First-principles data

According to AM05, kagome-staircase V2Ni3O8 has a spin magnetic moment of Ni of 1.42 μB. When it is measured, the ordered moment is 2.28 μB (single crystal, for Ni, 0.1 K, single-crystal neutron diffraction).

According to r2SCAN+D3, Heusler InTiNi2 has a spin magnetic moment of Ni of 0.00 μB and a spin magnetic moment of Ti of 0.00 μB.

According to PBEsol, Mo3Ni2O8 [P6_3mc, hexagonal] has a spin magnetic moment of Ni of 1.37 μB. As measured, Mo3Ni2O8 (P63mc) has an ordered moment of 1.47 μB (hexagonal, polar honeycomb M2Mo3O8 type, single crystal, for Ni, 2 K, single-crystal neutron diffraction).

At the r2SCANh level, gamma′-AlNi3 [Pm-3m, cubic] shows a spin magnetic moment of Ni of 0.46 μB. In experiments on it, the ordered moment is 0.075 μB (cubic Cu3Au type (L1_2), for Ni, magnetisation).